Computed values

Task: estimate the PBE result for S in P3121 (no spin).
Answer: formation energy from the elements 0.04 eV/atom
In experiments on S (monoclinic, P21/c), the formation enthalpy is 0.071 kcal/mol (298.15 K).

Task: estimate the r²SCAN result for Mn2P in Cmcm.
Answer: largest atom-resolved magnetic moment 3.31 μB, J_s 0.00 T, magnitude of the spin polarization at the Fermi level 0.0 % and energy of the lowest non-ferromagnetic order relative to the ferromagnetic state -179.2 meV per magnetic atom
In the lab, Mn2P (P-62m) shows an ordered moment of 0.84 μB (for Mn, the largest, on two thirds of the pyramidal Mn, by neutron diffraction, on a polycrystal).

Task: estimate the HSE06 result for TlHfF5 in Cmcm.
Answer: theoretical band-gap energy 5.09 eV

Q: What does r²SCAN give for MgC2 in P42/mnm?
A: The average volume per atom is 12.7 Å³/atom.

Q: What does PBE give for monoclinic BiMnO3 in C2/c?
A: The ρ is 8.29 g/cm^3, the E_coh is 4.56 eV/atom and the density of states at the Fermi level is 0.13 per eV per atom.
Experiment gives BiMnO3 (perovskite) a density of 8.43 g/cm³ (from unit-cell volume).

Q: What does r2SCAN+U give for CoScAc2O6 in Fm-3m?
A: The formation energy from the elements is -3.24 eV/atom.

Q: What does r2SCAN+rVV10 give for ZrOsSe in F-43m?
A: The ρ is 10.45 g/cm^3, the energy above the convex hull of competing phases is 677 meV per atom, the E_coh is 6.14 eV/atom and the density of states at the Fermi level is 0.13 per eV per atom.

Task: estimate the r2SCAN+rVV10 result for Na2CoCl4 in Pnma.
Answer: degree of spin polarisation of a current flowing in the best direction 0.0 %, maximum altermagnetic spin splitting 0.00 eV, mean altermagnetic band splitting 0.000 eV and energy by which the lowest altermagnetic ordering is favored over its best non-AM competitor -0.9 meV per magnetic atom

Q: What does r²SCAN give for LiCoSCl in I212121?
A: The largest atom-resolved magnetic moment is 2.32 μB, the J_s is 0.00 T and the energy of the lowest non-ferromagnetic order relative to the ferromagnetic state is -53.7 meV per magnetic atom.

Q: What does HSE06 give for CsAsF6 in R-3?
A: The formation energy from the elements is -2.58 eV/atom.

Task: estimate the HSE06 result for Cu2GaAlS4 in I-4.
Answer: theoretical band-gap energy 2.66 eV

Task: estimate the r²SCAN result for Gd2Th3C in R-3m.
Answer: average volume per atom 29.2 Å³/atom

Q: What does HSE06 give for NdSF in P4/nmm (remark: 4f levels left out)?
A: The theoretical smallest direct gap is 2.07 eV.
Experiment gives NdSF (P4/nmm) a smallest direct gap of 2.68 eV (optical).

Q: What does PBE give for V3OsBe3 in P6mm?
A: The formation energy from the elements is -0.22 eV/atom.

Task: estimate the r2SCAN linear response result for SrCoH3 in Pm-3m.
Answer: magnon band width W_mag (linear-response method) 151 meV, Weiss temperature from linear-response exchange parameters -861 K and spin-wave velocity (linear response) 45.3 km/s

Q: What does r2SCAN+U give for Mn2FeRuO6 in R3?
A: The theoretical band-gap energy is 0.50 eV.

Task: estimate the r2SCAN+D4 result for BiXeF9 in P1.
Answer: formation energy from the elements -1.38 eV/atom

Q: What does r2SCAN+U give for LaFe3(BO3)4 in R32?
A: The largest atom-resolved magnetic moment is 4.03 μB, the J_s is 0.00 T and the energy of the lowest non-ferromagnetic order relative to the ferromagnetic state is -18 meV per magnetic atom.

Task: estimate the PBE result for Pu3Ru2Hg in P4/mmm.
Answer: ρ 14.58 g/cm^3, energy above the convex hull of competing phases 2 meV per atom, E_coh 4.12 eV/atom and density of states at the Fermi level 2.61 per eV per atom

Q: What does r2SCAN+rVV10 give for NaCu4S4 in P-3m1?
A: The theoretical band-gap energy is 0.00 eV.

Q: What does PBE give for α-MnAs?
A: The largest atom-resolved magnetic moment is 2.87 μB, the J_s is 1.05 T, the magnitude of the spin polarization at the Fermi level is 27 % and the energy of the lowest non-ferromagnetic order relative to the ferromagnetic state is 2 meV per magnetic atom.
When it is measured, the ordered moment is 3.5 μB (NiAs type, powder, for Mn, 130 K, magnetic form factor extrapolated to zero scattering vector, neutron diffraction) and the saturation magnetisation is 1.09 T (extrapolated to 0 K).

Task: estimate the r2SCANh result for Li3B3N4 in Pbcm.
Answer: theoretical smallest direct gap 3.64 eV and ρ 2.16 g/cm^3

Q: What does HSE06 give for Te8Se in C2?
A: The theoretical band-gap energy is 0.73 eV.

Task: estimate the PBE result for VMo2S4 in C2/m.
Answer: largest atom-resolved magnetic moment 1.67 μB, J_s 0.00 T and magnitude of the spin polarization at the Fermi level 0.0 %